Simulation summary

At the r2SCAN+U level, ilmenite NiTiO3 in R-3 shows a volume of 10.1 Å³ per atom. Experimentally, it has a volume of 10.08 Å³/atom (diffraction).
At the r2SCAN level, Hf3Pt4 in R-3 shows a volume of 17.8 Å³ per atom.
According to r2SCAN+U, CuFeO(AsO4) in C2/c has a volume of 11.5 Å³ per atom.
According to r2SCAN+rVV10, KMg4AsP2 in R-3m has a volume of 23.6 Å³ per atom.
According to r2SCAN+rVV10, TlHgF2 in C2/m has a volume of 18.6 Å³ per atom.
At the r2SCAN level, Li8Sb2O9 in C2/m shows a volume of 9.5 Å³ per atom.
At the r2SCAN+rVV10 level, CdC6I2 in P63mc shows a volume of 18.4 Å³ per atom.
According to r2SCAN, AgPtF6 in P-1 has a volume of 13.6 Å³ per atom.
At the r2SCAN level, CoNi4As2 in Pnnm shows a volume of 12.7 Å³ per atom.
At the r2SCAN+rVV10 level, Ca3Mg2 in R-3m shows a volume of 33.5 Å³ per atom.
According to r2SCAN, BaSr2Sb4 in Cmmm has a volume of 36.5 Å³ per atom.
According to r2SCAN+U, NiFeF6 in P-1 has a volume of 12.3 Å³ per atom.